Simulation summary

According to TM, LiTaPt2 (space group P4/mmm) has a formation energy of -0.6 eV atom⁻¹.
At the HISS level, Mn2Hf2CSi2 (space group I4/mmm) (no spin) shows a density of states within about 0.4 eV of the Fermi energy of 0.366 states/eV per atom.
According to HSE06, Sr3As2 (space group R-3c) has a computed E_g^dir of 1.516 eV.
At the PBEsol level, Cs4Ta3NbO12 (space group Im-3m) shows a volume of 14 Å3/atom.
According to PET-MAD-S 1.6 (machine-learned potential), ordered Ta0.75Nb0.25 (space group Cmcm) has a volume of 18 Å3/atom.
According to rVV10, CCl3F3Pb (space group C2/m) has a formation energy of -1.1 eV atom⁻¹.
According to optB88-vdW, Pd5Cu (space group P-6m2) has a density of states within about 0.2 eV of the Fermi energy of 1.683 states/eV per atom.
According to r2SCAN, Ta2NbC3 (space group Cmmm) has a formation energy of -0.7 eV atom⁻¹.
At the PBEsol level, MnFe2Pb3 (space group Cmmm) shows a speed of sound (longitudinal, polycrystalline) of 3.532 km s⁻¹, a transverse wave speed c_T in a polycrystalline solid of 2.003 km s⁻¹ and an elastic-constant Debye temperature T_D of 247.7 K.
At the TPSS level, α-Sr2CrO4 (space group I4/mmm) shows a computed band gap E_g of 0.0 eV. Experiment gives Sr2CrO4 (I4/mmm) a band gap of 0.3 eV (film, in-plane optical conductivity).
At the Stillinger-Weber (force field) level, CdZn4SeTe4 (space group Imm2) shows a lowest optical phonon frequency at Γ (imaginary shown as negative) of 49.32 cm^-1.
According to PET-MAD-S 1.6 (machine-learned potential), Hf2Au2Al3Ga (space group Fmmm) has a volume of 17 Å3/atom.